Compound  Space group  Case  Functional  Remark  Ionization energy [eV]  observed
hafnium disulphide  -  neutral vacancy on the S sublattice (V_{S}) in a sheet, supercell of 36 atoms  hybrid DFT (HSE06)  -  4.9  -
ordered Hf0.5Ti0.5O2  P-421m  (100)-oriented surface, film 4.7 angstroms in thickness  DFT (PBEsol)  -  7.8  -
orthorhombic tantalum(V) nitride  -  (010)-oriented surface, film 10.2 angstroms in thickness  HSE06@PBE  -  6.9  Ta3N5 (orthorhombic, Cmcm): ionisation energy 6.2 eV (nanostructure, UPS)
ilmenite-type NaNbO3  R-3  (10-11) surface, 17.9 Å film  WC  -  6.3  -
auric oxide  Fdd2  (010)-oriented surface, film 9.6 angstroms in thickness  BLYP  -  6.4  -
ordered In0.5Ga0.5S  P63mc  ultrathin sheet, N = 3 layers  r2SCAN+D3(BJ)  doubtful  6.6  -
alpha-cristobalite SiO2  P41212  (001) surface, 5.3 Å film  DFT (r2SCAN)  -  8.3  SiO2 (amorphous): ionisation energy 9.4 eV
InAl2AsBi2  Cm  (010)-oriented surface, film 8.9 angstroms in thickness  DFT (PBEsol)  -  4.4  -
2H-zinc sulphide  -  (11-20)-oriented surface, film 5.7 angstroms in thickness  HSE06@PBE  -  7.0  ZnS (phase not stated): ionisation energy 7.5 eV (photothreshold)
Tl3AsSe2S  Cm  (010)-oriented surface, film 14.4 angstroms in thickness  DFT (PBEsol)  -  4.7  -
GeSc2SeTe3  Imm2  (010)-oriented surface, film 8.6 angstroms in thickness  DFT (LDA)  -  4.6  -
ordered Ge0.75Si0.25  P63mc  (10-10)-oriented surface, H-passivated thin film, t = 7.0 Å  PW91  -  4.6  -
ordered Si0.5Ge0.5  I-4m2  (100)-oriented surface, H-passivated thin film, t = 7.8 Å  DFT (r2SCAN)  -  4.7  -
zinc telluride  -  (110)-oriented surface, film 19.3 angstroms in thickness  DFT (PBE)  -  5.1  ionisation energy 5.75 eV ((110) face)
zinc-blende boron nitride  -  (110)-oriented surface, film 3.8 angstroms in thickness  DFT (PBE)  -  6.2  -
ordered In0.6Ga0.4P0.8As0.2  R3m  (11-20)-oriented surface, film 8.2 angstroms in thickness  DFT (PBEsol)  -  5.1  -
Pb4S3O  -  ultrathin sheet  HSE06@PBE  -  4.5  -
NaCl-type barium sulphide  -  (001)-oriented surface, film 16.1 angstroms in thickness  DFT (r2SCAN)  -  4.4  BaS (cubic, Fm-3m): ionisation energy 4.9 eV (298 K, photoelectric threshold)
ordered InTe0.25Se0.25S0.5  -  ultrathin sheet  HSE06@PBE  doubtful  6.4  -
AlB3N3P  Cm  (010)-oriented surface, film 4.2 angstroms in thickness  vdW-DF-C09  -  5.4  -
In4GaAs5  Imm2  (100) surface, 6.5 Å film  DFT (PBE)  -  4.9  -
HfSnO4  Cmmm  (100)-oriented surface, film 6.7 angstroms in thickness  DFT (PBE)  -  7.7  -
ordered CuGa0.5Al0.5O2  P-3m1  (10-10)-oriented surface, film 12.6 angstroms in thickness  DFT (PBEsol)  -  5.0  -
Hf2ZrS2Se4  Cm  sheet, 1 layer  PBE0@PBE  -  6.4  -